DFT results

1. Ca₂Sr₂Sb₂Se [I4/mmm]: r2SCAN+rVV10 volume 34.6 Å³ per atom
2. vacancy-ordered double perovskite cesium platinum iodide: DFT (PBEsol) volume 39.9 Å³ per atom [experimental value: volume = 40.73 Å³/atom (diffraction)]
3. Ge₆SSe₄Te [Cm], P = 4.5 GPa: DFT (PBEsol) volume 20.5 Å³ per atom
4. SnSc₅Te₄ [I4/m]: PET-OMat-S (machine-learned potential) volume 25.7 Å³ per atom
5. GaB₂NSb₂ [P3m1]: hybrid DFT (HSE06) volume 16.0 Å³ per atom
6. Al₆Au₅Ag₃ [Amm2], P = 2.5 GPa: DFT (r2SCAN) volume 16.1 Å³ per atom
7. Al₄Ga₂N₅As [Cm]: DFT (PBEsol) volume 12.2 Å³ per atom
8. C₄H₈N₂O₂Se [P1̄]: PET-MAD-S 1.6+D3(BJ) (machine-learned potential) volume 9.7 Å³ per atom
9. Zr₄N₃ [R3m]: DFT (PBEsol) volume 13.5 Å³ per atom
10. Nb₃TaAsP₃ [Cm]: DFT (PBEsol) volume 15.9 Å³ per atom
11. Ga₂SSeTe [Cm]: vdW-DF2 volume 29.5 Å³ per atom
12. Bi₂ZnBa [I4/mmm]: DFT (PBEsol) volume 30.7 Å³ per atom
13. Ba₅As₂OTe [P4/mmm]: hybrid DFT (HSE06) volume 36.1 Å³ per atom
14. Ru₄MnSi₃ [I4/mmm]: DFT (PBEsol) volume 12.4 Å³ per atom
15. Co₂YP₂ [P4/nmm]: PET-OMat-S (machine-learned potential) volume 13.9 Å³ per atom
16. OsMoKO₆ [P3̄1m]: DFT (r2SCAN) volume 15.4 Å³ per atom
17. C22H25Br2NO2S2Si [P-1]: rVV10 volume 10.7 Å³ per atom [experimental value: volume = 11.69 Å³/atom (293 K, diffraction)]
18. In₂Sr₆O [Fm3̄m], -0.5% uniaxial deformation along [111]: MACE-MPA-0 (machine-learned potential) volume 33.8 Å³ per atom
19. CoCr₃ [Pm3̄n], -0.8% uniaxial deformation along [001]: PET-OMat-S (machine-learned potential) volume 11.2 Å³ per atom
20. L12 LaPd3 [Pm-3m]: DFT (r2SCAN) volume 18.6 Å³ per atom [experimental value: volume = 18.89 Å³/atom (diffraction)]
21. Sn₂N₂Se [P6₃/mmc]: SCAN volume 15.8 Å³ per atom
22. Pt₂W₂TiTa₃ [I4mm]: EAM (force field) volume 17.0 Å³ per atom
23. Ta₅S₈ [C2/m]: rev-vdW-DF2 volume 17.9 Å³ per atom
24. C₄H₅N₃O₂ [P1], P = 2 GPa: PET-OMat-S+D3(BJ) (machine-learned potential) (remark: doubtful: it relaxed to a cell whose proportions differ from the given one's by over 8%) volume 8.5 Å³ per atom [experimental value: C4H5N3O2 (P1) at ambient pressure: volume = 9.69 Å³/atom (105 K, diffraction)]
25. VAuTe₂ [R3̄m], P = 15 GPa: DFT (r2SCAN) volume 20.4 Å³ per atom
26. HfSe3 [Cmcm], +1% biaxial strain in the (010) plane: HSE06+D3 volume 24.4 Å³ per atom
27. Ag₂TaHf₅ [P4̄m2], +2.4% uniaxial deformation along [001]: hybrid DFT (HSE06) volume 20.5 Å³ per atom
28. AlB2-type niobium diboride: DFT (r2SCAN) volume 9.2 Å³ per atom
29. AuMo [Pm3̄m]: DFT (r2SCAN) volume 16.6 Å³ per atom
30. SrCa3Pt2Pd [R-3m], R-3m order with 50% unlike pairs: DFT (r2SCAN) volume 25.0 Å³ per atom
31. Al₂Mn [P4/mmm]: optPBE-vdW volume 16.1 Å³ per atom
32. In2Al4P5Sb [P3m1], +1% biaxial strain in the (10-10) plane: DFT (PBEsol) volume 23.7 Å³ per atom